rVV10 run on Hf3ZrSe5Te3 (space group Cm) finished: E_f = -1.08 eV per atom
r2SCAN meta-GGA run on Ag2GaAl4 (space group R-3m) finished: E_f = 0.00 eV per atom
r2SCAN meta-GGA run on Ta3Co8Sn (space group R3m) (remark: doubtful: it includes the strain energy of another functional's geometry) finished: E_f = -0.04 eV per atom
rev-vdW-DF2 run on TiHf3Se8 (space group R-3m), two-dimensional crystal, 1 monolayer finished: E_f = -1.20 eV per atom
GGA-PBEsol run on Co4Pt5Ni4 (space group I4/m) finished: E_f = -0.04 eV per atom
r²SCAN+D3(BJ) run on AgLa2P2O (space group C2/m) finished: E_f = -1.90 eV per atom
rev-vdW-DF2 run on Al4GaN5 (space group I-4) (remark: doubtful: it includes the strain energy of another functional's geometry) finished: E_f = -1.38 eV per atom
HSE06 hybrid DFT run on Ag3BaSb2 (space group C2/m) (remark: doubtful: it includes the strain energy of another functional's geometry) finished: E_f = -0.48 eV per atom
r2SCAN meta-GGA run on Cu7AgCo6 (space group Amm2) finished: E_f = 0.14 eV per atom
DFT-LDA run on Ag4AuPd (space group C2/m) (remark: doubtful: it includes the strain energy of another functional's geometry) finished: E_f = -0.03 eV per atom
HSE06 hybrid DFT run on In3Tl3Au6Ba2 (space group Pm) finished: E_f = -0.43 eV per atom
SOGGA run on Bi2SbTe (space group R-3m) (remark: doubtful: it includes the strain energy of another functional's geometry) finished: E_f = -0.05 eV per atom
HSE06 hybrid DFT run on Tl3AgTe2 (space group P21/c) finished: E_f = -0.32 eV per atom; vs lab value: formation enthalpy -149 kJ/mol, or -0.258 eV per atom (at 298 K, by electromotive force measurements)
GGA-PBEsol run on Hg4Au3AgSe4 (space group P-1) finished: E_f = -0.05 eV per atom
MACE-MPA-0 (machine-learned potential) run on SnZrO4 (space group I41md) finished: E_f = -2.60 eV per atom
HSE06 hybrid DFT run on Cu4HfY (space group P4/mmm) (remark: doubtful: it includes the strain energy of another functional's geometry) finished: E_f = -0.14 eV per atom
GGA-PBEsol run on Mn2Te3 (space group P63/mcm) finished: E_f = -0.15 eV per atom
DFT-LDA run on ZnN6 (space group C2) (remark: doubtful: it includes the strain energy of another functional's geometry) finished: E_f = 0.10 eV per atom; vs lab value: ZnN6 (phase not stated): formation enthalpy 52 kcal/mol (298.15 K)
rSCAN run on BiLa2SbO8 (space group C2) (remark: doubtful: it includes the strain energy of another functional's geometry) finished: E_f = -2.41 eV per atom
DFT-LDA run on HfZrSSe3 (space group Cm), sheet, 1 layer (remark: doubtful: it includes the strain energy of another functional's geometry) finished: E_f = -1.37 eV per atom
r2SCAN meta-GGA run on Ga2In6PNAs6 (space group P1) finished: E_f = -0.29 eV per atom
r2SCAN meta-GGA run on Ag4HgGe2S7 (space group Cc) finished: E_f = -0.32 eV per atom
r²SCAN+SOC run on Zn3Au2Nb (space group P4/mmm) (remark: doubtful: it includes the strain energy of another functional's geometry) finished: E_f = -0.18 eV per atom
BEEF-vdW run on AlInSc2C (space group P4/mmm) finished: E_f = -0.47 eV per atom